We ran DFT (r2SCAN) on HgPtRb2 in Fm-3m and found that its formation enthalpy is -0.02 eV/atom.
When C4H2S4 in P1 is calculated with rev-vdW-DF2, the formation enthalpy is 0.21 eV/atom.
When chalcopyrite silver aluminum sulfide is calculated with DFT (r2SCAN), the shear modulus is 21 GPa and the elastic modulus (E) is 56 GPa.
We ran r2SCAN+rVV10 on MnTeO3 in R3c and found that its volume is 13.8 A^3/atom.
When KFeS2 (potassium dithioferrate) in C2/c is calculated with r2SCAN+rVV10, the formation enthalpy is -1.03 eV/atom.
In experiments on VN (Fm-3m), the cohesive energy is 293 kcal/mol, or 6.35 eV per atom. In experiments on VN (NaCl type, Fm-3m), the density is 6.101 g/cm³ (powder, 302 K, X-ray diffraction). We ran DFT (PBE) on WC-type vanadium nitride and found that its mass density is 6.27 g cm⁻³, its atomization energy per atom is 6.49 eV/atom and its N(E_F) is 0.14 per eV per atom.
When Ir7Si6Y4 in Im-3m is calculated with DFT (PBE), the magnetic moment per atom is 0.00 μB/atom.
When Ac2H4N2Th in I-4m2 is calculated with r2SCANh, the calculated min. direct gap is 2.26 eV, the mass density is 7.90 g cm⁻³ and the energy relative to the most stable decomposition products is -10 meV per atom.
We ran hybrid DFT (HSE06) on BiNa5O5 in C2/m and found that its calculated min. direct gap is 2.64 eV.
Experiment gives NaSbS2 (alloy, Fm-3m) a smallest direct gap of 2.0 eV (film, optical absorption). Experiment gives NaSbS2 (β, NaCl type, high-temperature modification, Fm-3m) a density of 3.54 g/cm³ (directly measured, not X-ray density). When monoclinic NaSbS2 in C2/c is calculated with HSEsol, the calculated min. direct gap is 1.44 eV, the mass density is 3.68 g cm⁻³ and the energy relative to the most stable decomposition products is -55 meV per atom.
We ran hybrid DFT (HSE06) on O4TiTl4 in I-4 and found that its calculated band gap is 2.71 eV.
When H3O5V2 (häggite, C2/m) is measured, the density is 3.53 g/cm³ (from X-ray cell). When H3O5V2 in Cm is calculated with DFT (r2SCAN), the mass density is 3.55 g cm⁻³ and the atomization energy per atom is 5.00 eV/atom.
When CrMnSe2 in C2/m is calculated with DFT (r2SCAN), the mass density is 5.56 g cm⁻³, the energy relative to the most stable decomposition products is 56 meV per atom and the atomization energy per atom is 3.73 eV/atom.
We ran DFT (r2SCAN) on Pt3In2 in R-3m and found that its mass density is 14.31 g cm⁻³, its energy relative to the most stable decomposition products is 11 meV per atom, its atomization energy per atom is 4.94 eV/atom and its N(E_F) is 0.29 per eV per atom.
We ran DFT (r2SCAN) on BaGaGeH in P3m1 and found that its mass density is 5.48 g cm⁻³ and its energy relative to the most stable decomposition products is -33 meV per atom.
When Ho3Mg3RhAu2 in P-62m is calculated with DFT (PBE) (remark: 4f moments left out), the magnetic moment per atom is 0.00 μB/atom.